DFT results

HfZrSi2O8 in I-4m2, #119, (001)-plane biaxial strain: +3%, cell clamped out of plane by MACE-MPA-0 (machine-learned potential) (remark: without LO-TO splitting) -> highest optical phonon frequency at Γ 908 cm^-1; vs measured: unstrained HfZrSi2O8 (alloy, I41/amd): highest zone-centre phonon = 1014 cm⁻¹ (Raman spectroscopy)
Ga2AlP3 in Imm2, +6.75% shear strain between [001] and [100] by GGA-PBE -> average nearest-neighbor distance 2.352 Å, shortest Al nearest-neighbour distance 2.349 Å, largest Al–ligand distance in the first coordination shell 2.417 Å
L10 AgAu in P4/mmm, #123, under uniaxial strain of +2% in the [100] direction by r²SCAN -> lattice parameter c 4.107 Å, density 14.50 g cm⁻³, mean lateral strain ε_lat -0.817 %
NdGdV2O6 in P4/mmm, #123 by MACE-MPA-0 (machine-learned potential) -> bulk modulus 187 GPa
anti-NiAs-type NbN by GGA-PBEsol -> mean density of states in a window of roughly ±0.2 eV centred on E_F 0.208 states/eV per atom, average v_F 4.519 10⁵ m/s
ZrSiC2 in Cm, #8 by DFT-LDA -> effective mass of electrons 2.37 m_0
Mg3Cd3Sb4 in P-42m, at 6 GPa by GGA-PBEsol -> a-axis length 6.455 Å, lattice parameter c 6.257 Å, density 5.714 g cm⁻³, average nearest-neighbor distance 2.754 Å, shortest Sb nearest-neighbour distance 2.734 Å, largest Sb–ligand distance in the first coordination shell 2.801 Å
InGaPSb in Pmm2, -2.4% biaxial strain in the (001) plane, other dimensions held by GGA-PBEsol -> theoretical band gap E_g 0.00 eV
CdSiN2 in R3m, #160 by MACE-MPA-0 (machine-learned potential) -> volume 12.6 Å³ per atom
CsRbH2 in R-3m by PBE+SOC (remark: doubtful: it includes the strain energy of another functional's geometry) -> formation enthalpy -0.32 eV per atom
β-LiAl in Fd-3m, #227, -2% (111) biaxial strain by LDA (VWN) -> theoretical band gap E_g 0.00 eV; vs measured: unstrained LiAl (NaTl type, Fd-3m): band gap = 0 eV (metallic, no gap)
TiAsCl in P3m1, #156, +0.5% (0001) biaxial strain by PBE+D3(BJ) -> volume 20.6 Å³ per atom
InGaPAs in P-4m2, #115, +1.5% (001) biaxial strain by PET-MAD-S 1.6 (machine-learned potential) (remark: without LO-TO splitting) -> highest optical phonon frequency at Γ 333 cm^-1
D022 VPd3 in I4/mmm by r²SCAN -> mean density of states in a window of roughly ±0.2 eV centred on E_F 0.797 states/eV per atom, average v_F 3.387 10⁵ m/s, spin polarisation in the vicinity of the Fermi level 43.54 %, maximum site-projected spin moment 1.401 Bohr magnetons
B2NP in P-6m2, #187, under 2 GPa pressure by GFN1-xTB (tight binding) -> theoretical minimum direct energy gap 0.650 eV
Sc2InAlO6 in R3, #146 by MACE-MPA-0 (machine-learned potential) -> elastic tensor component C44 80.45 GPa, polycrystalline Poisson's ratio ν (Hill average) 0.296, polycrystalline longitudinal sound velocity 7.713 km/s, isotropic aggregate V_S 4.153 km/s, Debye temperature from elastic constants 613.5 K
BaMnSb2 in I4/mmm, #139, under uniaxial strain of +1.5% in the [110] direction by GGA-PBE -> net magnetization 0.00 μ_B/atom
PtIn2 in I4/mcm, #140, cell parameters taken from PtTl2 by GGA-PBE (remark: doubtful) -> mean density of states in a window of roughly ±0.2 eV centred on E_F 0.362 states/eV per atom
MoS2, sheet, +0.5% uniaxial strain in its plane, at right angles to a shortest lattice vector by GGA-PBE -> average nearest-neighbor distance 2.412 Å, separation of the outermost nuclei along the surface normal 3.121 Å, shortest S nearest-neighbour distance 2.412 Å, largest S–ligand distance in the first coordination shell 2.417 Å, in-plane strain perpendicular to the loading direction -0.116 %
InAgZr2O6 in I-42m by revTPSS -> hole eff. mass (directional harmonic avg.) 2.268 m_0
Cs2TiWBr6 in P-3m1, #164 by GGA-PBEsol (remark: doubtful) -> mean density of states in a window of roughly ±0.2 eV centred on E_F 0.291 states/eV per atom
SnGeSiO6 in Cc, #9 by SevenNet-0 (machine-learned potential) -> shear modulus (VRH average) 47.43 GPa, isotropic Young's modulus in the Voigt–Reuss–Hill (VRH) scheme 119.1 GPa, polycrystalline Poisson's ratio ν (Hill average) 0.256, polycrystalline longitudinal sound velocity 5.710 km/s, isotropic aggregate V_S 3.272 km/s, Debye temperature from elastic constants 458.6 K
BaMn2P2 in I4/mmm, #139 by r²SCAN -> net magnetization 0.68 μ_B/atom
CuGeO2 in P4/nmm by rVV10 -> bulk modulus 46 GPa